DFT results

Cu2CdGeTeS3 (Cm) by DFT (r2SCAN) => magnetic moment per atom 0.00 μB per atom
(0001) Rb2Sr8Te9 surface (R-3m) by HSE06, as a correction to r2SCAN+rVV10 => HSE06 ionization potential of the most stable surface 1.18 eV, HSE06 electron affinity -1.14 eV
SrCu6In6 (Immm) by DFT (r2SCAN) => rigidity modulus 49 GPa, tensile modulus 122 GPa
(100) Y5Ag2 surface (C2/c) by DFT (r2SCAN) => workfunction 3.15 eV
Ca4Fe14O25 (C2) by r2SCAN+U => mass density 4.49 g/cc, formation energy with respect to competing phases 42 meV atom⁻¹
pyrite-type platinum(IV) oxide by B3LYP => magnetic moment per atom 0.00 μB per atom
(21-30) wurtzite indium(III) phosphide surface (P6_3mc) by PET-MAD, on structures that it relaxed and DFT didn't (remark: on (21−30), nearest to In and P) => CH4 dissociation final-state energy EFS (adjacent fragments, ML potential energies and geometries) 1.11 eV
CsAgTe (Cmcm) by HSEsol => computed band gap Eg 2.41 eV
CsAsSe2 (P21/c) by DFT (r2SCAN) => mass density 4.40 g/cc, formation energy with respect to competing phases 13 meV atom⁻¹, cohesive energy 2.90 eV/atom
KNaLaInPb4 (P4/mmm) by DFT (r2SCAN) => mass density 7.78 g/cc, formation energy with respect to competing phases 72 meV atom⁻¹, cohesive energy 2.82 eV/atom, N(EF) 0.49 per eV per atom
ZnO (zinc(II) oxide) (P6_3), substitutional La impurity at the Zn site (LaZn) by a hydrogen-like model (on r2SCAN's band mass) (remark: a hydrogen-like estimate) => La donor level below the conduction band minimum (HSE06) 0.04 eV, HSE06 ionization energy of the deepest defect level, measured from the nearer band edge 0.04 eV
AlSi2C2N (Pmn2_1) by G₀W₀@r2SCAN => computed G0W0+SOC direct band gap 2.87 eV, computed ΔEg (direct minus fundamental, SOC-corrected G0W0) 0.10 eV
KSr2Ca2N2ClF2 (R3m) by DFT (r2SCAN) => magnetic moment per atom 0.00 μB per atom
Zr3In (Pm-3n) by DFT (r2SCAN) => magnetic moment per atom 0.00 μB per atom
(100) AgBi5Ta4O18 surface (Pmc2_1) by DFT (r2SCAN) (remark: may be polar) => specific surface energy 1.51 J/m2
CsLa8Au2Sn2As5Te2 (R-3m) by r2SCAN+rVV10 => rigidity modulus 31 GPa, tensile modulus 79 GPa
Ti3Co2BeO (Fd-3m) by DFT (r2SCAN) => cell volume per atom 11.3 Å^3/atom
Mn2O3 (manganese sesquioxide) (Pbca) by r2SCAN+U => cell volume per atom 10.6 Å^3/atom [lab value: volume 10.44 Å³/atom (diffraction)]
MgPdS (F-43m) by DFT (r2SCAN) => magnetic moment per atom 0.00 μB per atom
NbSe3Br (C2/m) by r2SCAN+rVV10 => average surface energy of the equilibrium crystal shape 0.19 J/m2, Wulff area ratio A_{hkl}/A_total for the dominant form 33 %, equilibrium morphology flatness 1.42, elongation of the equilibrium crystal shape 1.7, sphericity of the equilibrium crystal shape 0.85, formation energy E_f of 5 nm NPs -0.695 eV/atom
Cs2Ti9Pb5Bi6 (Fmmm) by r2SCAN+rVV10 => mass density 8.39 g/cc, formation energy with respect to competing phases 13 meV atom⁻¹, cohesive energy 3.78 eV/atom, N(EF) 0.50 per eV per atom
KNa11BiNb3O16 (Cm), neutral O vacancy by DFT (r2SCAN) => net magnetic moment of the vacancy supercell relative to the pristine supercell 0.00 μB
TeClF5 (tellurium chloride pentafluoride) (P1) by DD-r2SCANH with spin-orbit coupling => DD-r²SCANH direct–fundamental gap difference Eg,dir − Eg 0.02 eV
MgAlF5 (C2/c), (100) surface by DFT (r2SCAN) => specific surface energy 0.62 J/m2
VS2 (P3) by r2SCAN+rVV10 => mass density 3.48 g/cc, formation energy with respect to competing phases 35 meV atom⁻¹, cohesive energy 4.72 eV/atom, N(EF) 0.25 per eV per atom
Li6TlSn8Br24 (C2) by HSEsol => E_f -1.03 eV/atom
NbFeOsAl (F-43m) by hybrid DFT (HSE06) => computed band gap Eg 0.90 eV
SiTe2 (silicon ditelluride) (I-43m) by DFT (r2SCAN) => rigidity modulus 7 GPa, tensile modulus 18 GPa
SbB3Se6 (P-1) by hybrid DFT (HSE06) => computed min. direct gap 2.74 eV, computed Eg (with SOC) 2.59 eV
Hf12Mo4N15 (P4/mmm) by DFT (r2SCAN) => computed band gap Eg 0.00 eV
Zr2TeI2 (P6_3/mmc) by optB86b-vdW => cell volume per atom 27.9 Å^3/atom
SbB3O6 (R3) by DFT (r2SCAN) => K0 26 GPa